Simulation summary

MS-B86bl predicts that In on the Si site (In_Si) in Sc2Co3Si (space group #194) (1/6 substitution) (remark: doubtful: it includes the strain energy of another functional's geometry) has a ΔE_sub of 2.27 eV.

r2SCAN+rVV10 gives a (10-10)-oriented TaCo surface (space group #194) (d_slab = 12.9 Å) a surface formation energy of 3.44 J m-2.

DFT (r2SCAN) gives a neutral Au interstitial (Au_i) in Ba2Pt3AuGa4 (space group #115) (30 atoms per supercell) a density of states within about 0.4 eV of the Fermi energy of 0.463 states/eV per atom.

BEEF-vdW gives a neutral Pt vacancy (next to 4 Ag and 8 Pt) in ZrPt6Ag (space group P4/mmm) (32-atom cell, from the pure elements) a formation enthalpy of 1.35 eV.

DFT (r2SCAN) predicts that the (010) surface of CaAgGe2 (space group Pnma) (10.8 Å film) has an average nearest-neighbor distance of 2.639 Å, a height difference between the highest and lowest nuclei in the film of 9.097 Å and a shortest interatomic distance d_min of 2.428 Å.

SG4 predicts that Sr on the La site (Sr_La) (site 1 of 2) in MgLa3In12 (space group #123) (1/6 substitution) has a density of states within about 0.4 eV of the Fermi energy of 0.463 states/eV per atom.

AM05 gives Y3Mn2Ge7 (space group #10) a density of states within about 0.4 eV of the Fermi energy of 0.584 states/eV per atom.

DFT (r2SCAN) predicts that the (110) surface of WMo2Cr (space group P4mm) (4.3 Å film) has an average nearest-neighbor distance of 2.455 Å, a height difference between the highest and lowest nuclei in the film of 2.054 Å and a shortest interatomic distance d_min of 2.414 Å.

DFT (r2SCAN) gives Co2Pd2Ni5 (space group #12) an a-axis length of 10.91 Å, a unit-cell edge length b of 3.578 Å, a unit cell dimension c of 5.657 Å, a crystal density of 9.892 g/cm^3, an average nearest-neighbor distance of 2.468 Å and a lattice angle β of the conventional cell of 108.5 degrees.

optPBE-vdW gives In on the Al site (In_Al) in Au7Al3 (space group #186) (1/12 substitution) a density of states within about 0.4 eV of the Fermi energy of 0.285 states/eV per atom.

r2SCAN+rVV10 predicts that a neutral Mg vacancy in MgZr2N (space group R3m) (28-atom cell) has a density of states within about 0.4 eV of the Fermi energy of 0.639 states/eV per atom.

DFT (PBEsol) gives a (110)-oriented ScV4Ru5 surface (space group #123) (d_slab = 6.4 Å) a density of states within about 0.2 eV of the Fermi energy of 0.898 states/eV per atom.

DFT (PBEsol) predicts that P on the Sb site (P_Sb) (site 3 of 3) in ordered In0.2Ga0.8As0.4Sb0.6 (space group #160) (1/9 substitution) (remark: doubtful: it relaxed to a cell whose proportions differ from the given one's by over 8%) has a ΔE_sub of -0.32 eV.

DFT (PBEsol) predicts that the (110) surface of Pb2SSe (space group I41/amd) (8.5 Å film) has a surface formation energy of 0.35 J m-2.

hybrid DFT (HSE06) gives a (110)-oriented Nb8Ni surface (space group #139) (d_slab = 13.5 Å) a WF of 4.67 eV.

DFT (PBEsol) predicts that a neutral In-on-Sn antisite (site 2 of 3) in Sr2InRh3Sn4 (space group P-4m2) (30-atom cell) has a density of states within about 0.4 eV of the Fermi energy of 0.599 states/eV per atom.

DD-RSH-CAM predicts that Te on the Mg site (Te_Mg) (site 2 of 2) in beta-MgMoO4 (space group #12) (1/8 substitution) has a computed maximum bandgap in the neighbourhood of the Fermi energy of 3.540 eV and a computed energy gap between occupied and unoccupied states of 2.638 eV. Measurements on undoped MgMoO4 (C2/m) find a band gap of 4.97 eV (single crystal, optical absorption edge).

GAM predicts that Ag3Zn6Ga2BO12 (space group #23) has an electron band mass of 0.22 m_0.

DD-RSH-CAM predicts that MgGeO3 ilmenite has a computed maximum bandgap in the neighbourhood of the Fermi energy of 7.910 eV and a computed energy gap between occupied and unoccupied states of 7.910 eV. Experiment gives MgGeO3 (Pbca) an optical gap of 5.68 eV (polycrystal, 295 K, diffuse reflectance).

DFT-LDA gives the (010) surface of Nb5Mo (space group Cmmm) (6.8 Å film) a density of states within about 0.2 eV of the Fermi energy of 1.179 states/eV per atom.

DFT (PBEsol) gives a (11-20)-oriented RuCo3Ni3 surface (space group #160) (d_slab = 3.8 Å) a WF of 4.53 eV.

PET-OMAD-S (machine-learned potential) gives WOs2Ga (space group #123) an atomic volume of 14.3 Å³/atom.

DFT (PBEsol) gives Mg2CuNiGe2 (space group #72) a bulk modulus K of 86 GPa.

optB86b-vdW predicts that CaIr2Sn2 (space group P4/nmm) has a density of states within about 0.4 eV of the Fermi energy of 0.477 states/eV per atom.

SG4 gives Sr3IrN3 (space group P63/m) a computed energy band gap of 0.00 eV.

r2SCAN+D3(BJ) gives Hg on the Ag site (Hg_Ag) in CaAg2S2 (space group #164) (1/18 substitution) a computed maximum bandgap in the neighbourhood of the Fermi energy of 0.628 eV and a computed energy gap between occupied and unoccupied states of 0.000 eV.

SCAN gives Rb10CuAuO4Te2 (space group #139) (remark: doubtful) a hole effective mass (harmonic mean over directions) of 3.495 m_0.

hybrid DFT (HSE06) gives Fr2Cs2CuBr3 (space group #65) an atomic volume of 51.9 Å³/atom.

hybrid DFT (HSE06) gives a (11-20)-oriented ordered LaAgSi0.5Sn0.5 surface (space group #156) (d_slab = 9.3 Å) a WF of 3.37 eV.

WC predicts that Re on the Zr site (Re_Zr) (12-fold site) in Zr5Te4 (space group #87) (1/15 substitution) has a density of states within about 0.4 eV of the Fermi energy of 0.630 states/eV per atom.

r2SCAN+D4 gives a (110)-oriented SrCO3 surface (space group #40) (d_slab = 10.7 Å) a surface formation energy of 0.40 J m-2.

DFT (PBEsol) predicts that neutral B on the Ge site (B_Ge) in Co6BGe2 (space group #189) (27-atom supercell, elemental reference states) has a formation enthalpy of 0.52 eV.